Compound	Space group	System	Theory	Volume [Å³/atom]	experiment
NiPd₂PtSi₄	Pm	-	SevenNet-0 (machine-learned potential)	14	-
scandium aluminate	R3c	uniaxial strain ε = +1.2% along [112̄0]	MACE-MPA-0 (machine-learned potential)	10	unstrained ScAlO3 (Pnma): volume = 9.30 Å³/atom (293 K, diffraction)
Ta2VN3	P-6	-	LDA	10	-
InBPSb	P3m1	-	PET-OMat-S (machine-learned potential)	21	-
GaAlAs2	Cm	-0.8% biaxial strain in the (100) plane	PET-MAD-S 1.6 (machine-learned potential)	23	-
selenium	P3₁21	-	PBE+D3(BJ)	24	volume = 27.26 Å³/atom (diffraction)
Na6NAs	P-6m2	-	PET-MAD-S 1.6 (machine-learned potential)	21	-
Co₃Ta	R3̄m	at 15 GPa	EAM (force field)	12	Co3Ta (R-3m) at ambient pressure: volume = 12.21 Å³/atom (diffraction)
AuCu3-type lanthanum tristannide	-	-	PET-MAD-S 1.6 (machine-learned potential)	27	volume = 27.34 Å³/atom (diffraction)
ZrHfSrBaO₆	P4₂/m	-	MACE-MPA-0 (machine-learned potential)	15	-
La₄B₂N₅	C2/m	uniaxial strain ε = -0.8% along [100]	CHGNet 0.3.0 (machine-learned potential)	15	-
Bi₄Mg₄CaBa	P2/m	-	PET-OMat-S (machine-learned potential)	33	-